Calculated properties

NbWMo$_6$ in P4/mmm was studied in LAK, where its density of states within about 0.4 eV of the Fermi level equals 0.453 states/eV per atom.

Within LDA, the Al$_\text{Mg}$ defect in MgTiTa in P4/nmm (25% Al) is found to have a density of states within about 0.4 eV of the Fermi level of 0.959 states/eV per atom.

Within r2SCAN+rVV10, a CoPt$_2$Ni$_2$Si$_4$(11$\bar{2}$0) slab in P3m1 (3.9 Å film) is found to have a work function of 4.84 eV.

Within PBEsol, the Zr$_\text{Li}$ defect in alpha-dilithium oxide (1 in 32) is found to have a calculated widest gap near the Fermi level of 3.598 eV and a calculated gap between filled and empty levels of 0.000 eV. When undoped Li2O (Fm-3m) is measured, the band gap is 8.0 eV.